Formula, Space group, System, Method, Remark, Result, experimental value
Be1 Co1, "Pm-3m, no. 221", -, LDA, -, net magnetic moment 0.11 μB per atom, -
Fe1 Ni1(10-10) surface, "R-3m, no. 166", 5.7-Å-thick slab, PBEsol, -, surface energy 2.70 J/m², -
C1 Mo1 S1 Zr1, "P-6m2, no. 187", -, PBEsol, -, formation energy -0.89 eV per atom, -
Ru(10-10) surface, -, 11.8-Å-thick slab, PBE, -, surface energy 2.96 J/m², -
wurtzite InN, P63mc, "neutral N vacancy, 36-atom cell, N-rich", MACE-MPA-0 (machine-learned potential), -, formation energy 1.23 eV, -
Ba3 Cl3 Mg2 P3 Sr1, "Cm, no. 8", -, PBE, doubtful: it includes the strain energy of another functional's geometry, energy of mixing from Ba4Mg2P3Cl3 and Sr4Mg2P3Cl3 in the C2/m structure -5.551 meV/atom, -
theta-Al2O3, -, "neutral V(Al) defect (6-fold site), supercell of 30 atoms", HSE06+D3(BJ)-ATM, -, theoretical widest gap near the Fermi level 4.829 eV; theoretical gap between filled and empty levels 0.830 eV; net spin moment of the cell 3 μB; largest spin moment on one atom 0.645 μB, "undoped Al2O3 (θ, C2/m): band gap = 7.4 eV"
Y2C electride(11-20) surface, "R-3m, no. 166", 8.9-Å-thick slab, r2SCAN+rVV10, -, work function 2.90 eV, "Y2C (R-3m): work function = 2.9 eV (polycrystal, photoelectron spectroscopy)"
Ca2 Cd6 Ge1 Si1, "P4mm, no. 99", -, revPBE+D3(BJ), doubtful: it includes the strain energy of another functional's geometry, energy of mixing from CaCd3Si and CaCd3Ge in the P4/nmm structure 0.735 meV/atom, -
Hf1 O4 Zr1, "P2_1/m, no. 11", -, RPBE, -, theoretical widest gap near the Fermi level 4.111 eV; theoretical gap between filled and empty levels 4.111 eV, -
Cs2 O8 Rb1 Ta1, "I-42m, no. 121", -, LDA, -, elastic constant C44 10.02 GPa; highest zone-centre vibration of the computed cell 920.1 cm⁻¹; energy of mixing from Rb3TaO8 and Cs3TaO8 in the I-42m structure 7.755 meV/atom; Poisson's ratio (Hill average) 0.354; longitudinal speed of sound in a polycrystal 3.229 km/s; transverse speed of sound in a polycrystal 1.536 km/s, -
C1 Mo1 W1(001) surface, "P2_1/c, no. 14", 12.2-Å-thick slab, PBE, -, work function 4.22 eV, -
RhCo, R-3m, "(11-20) surface, 9.1 Å film", r2SCAN, -, work function 4.39 eV, -
Ca1 F8 Mg3, "Pm-3m, no. 221", -, PBE, doubtful: it includes the strain energy of another functional's geometry, energy of mixing from CaF2 and MgF2 in the Fm-3m structure 35.54 meV/atom, -
VZn3, Pm-3m, "Ga substituting for Zn, 1 in 24", PBE, -, substitution energy -0.51 eV, -
Cd1 O4 Zn3, "Pm-3m, no. 221", -, PBEsol, -, bulk modulus 172 GPa, -